First-principles data

* Ir-Zn compound Ir7Zn [Fm-3m]: r²SCAN (remark: doubtful) N(E) within ~0.2 eV of EF 0.703 states/eV per atom
* Nb2Pt5Al [Pmmm]: r²SCAN ΔHf -0.58 eV per atom
* LaOH [R-3m]: r²SCAN elastic constant C33 137.6 GPa, elastic constant C44 44.64 GPa, νH 0.270, polycrystalline longitudinal sound velocity 5.313 km/s, polycrystalline shear wave velocity 2.982 km/s, θD from elastic constants 394.9 K
* BiSbOS2 [P4/nmm]: PBEsol+D3 (remark: doubtful: it includes the strain energy of another functional's geometry) ΔHf -0.75 eV per atom
* hexagonal close-packed Ni: GGA-PBEsol min. optical phonon freq. at Γ (imag. as negative) 141.8 1/cm
* Pb2Hg3SnS6 [P3m1]: M06-SX (remark: doubtful: the gap is so narrow that the bands may be crossed or inverted) calculated bandgap energy 0.12 eV
* Mg-Y-Co compound Mg3Y2Co2 [C2/m]: GGA-PBEsol ΔHf -0.11 eV per atom
* silver copper chloride Ag4CuCl5 [R3m]: GFN1-xTB (tight binding) calculated lowest direct band-gap energy E_dir 1.876 eV
* C10H14O4Pt [P-1], under 1.5 GPa pressure: rVV10 calculated bandgap energy 2.17 eV
* Cu2C3S3 [P-1], at 9 GPa: GGA-PBEsol average volume per atom 11.9 Å3/atom
* Mg2YSbO6 [R3], +3.6% shear strain between [0001] and [1-100]: HSEsol (remark: doubtful) hole effective mass (harmonic mean over directions) 3.365 m₀
* sodium indium iodide NaIn2I3 [Immm]: LDA ΔHf -0.98 eV per atom
* Mg2In2Se3Te2 [P-3m1]: LDA CBM effective mass 0.10 m₀
* potassium lithium cadmium sulfide KLiCdS2 [C2/m]: r2SCAN+rVV10 hole effective mass (harmonic mean over directions) 0.837 m₀
* Zr3Ru3Si2Ge [P-62c]: BEEF-vdW N(E) within ~0.4 eV of EF 0.513 states/eV per atom
* Ag-In-Sn compound Ag3In4Sn [P4mm]: GGA-PBEsol ΔHf 0.01 eV per atom
* FrNa2LiCu2P2 [C2/m], at 3 GPa: GGA-PBEsol average volume per atom 20.4 Å3/atom
* orthorhombic NiGe [Pnma], under +1.5% shear between [010] and [100]: GGA-PBEsol N(E) within ~0.2 eV of EF 0.300 states/eV per atom, energy relative to the unstrained structure 1.105 meV per atom, shear stress 1.794 GPa
* V2GaC [P63/mmc]: r2SCAN+rVV10 N(E) within ~0.2 eV of EF 0.560 states/eV per atom
* TaWV2GeSi [Pm]: GGA-PBEsol N(E) within ~0.4 eV of EF 0.578 states/eV per atom
* Ba2MgSeO6 [Fm-3m]: QSGW reflectance at 589 nm 9.514 %, RI at 589 nm 1.892, extinction coefficient κ (λ = 589 nm) 0.000, RI at 193 nm 1.979, extinction coefficient κ (λ = 193 nm) 0.211
* Cu4P3S4 [P-1], in the unit cell of Cu4P3Se4: M08-SO calculated bandgap energy 4.34 eV
* Hf2SnSe6 [C2/m], +5.4% shear strain between [010] and [100]: B3PW91 calculated bandgap energy 1.20 eV
* cesium thallium copper fluoride CsTlCu2F4 [I222]: GGA-PBEsol CBM effective mass 1.29 m₀
* Mn-Fe compound Mn5Fe [Amm2]: LAK (remark: doubtful: the average over energy may be far from the value at the Fermi level itself, and can even change the other way) N(E) within ~0.2 eV of EF 1.171 states/eV per atom
* Heusler TiCo2Al [Fm-3m], uniaxial [001] strain of +2%: LDA N(E) within ~0.2 eV of EF 0.859 states/eV per atom, mean magnitude of the group velocity on the Fermi surface 2.424 10⁵ m/s, highest spin magnetic moment among all atomic sites 0.000 Bohr magnetons [experiment: unstrained TiCo2Al (Fm-3m): ordered moment 0.35 μB (for Co)]
* C6H3Cl3 [C2/c], under 3 GPa pressure: r2SCAN+rVV10 hole effective mass (harmonic mean over directions) 1.410 m₀
* Ta-Pd compound Ta5Pd [P4/mmm]: GGA-PBEsol N(E) within ~0.2 eV of EF 0.974 states/eV per atom
* vanadium tantalum sulfide VTaS4 [Pnc2]: r2SCAN+SOC (remark: doubtful: it includes the strain energy of another functional's geometry) energy relative to the P2/c ordering 1.415 meV per atom
* thallium cobalt fluoride TlCoF6 [R-3]: PBEsol+SOC magnetization M 0.50 μ_B/atom
* Li-Ag-Zn compound LiAg4Zn4 [I4/mmm]: r²SCAN incompressibility 90 GPa
* C6HI2N3O6 [C2], at 1.5 GPa: r2SCAN+D3(BJ) average volume per atom 13.9 Å3/atom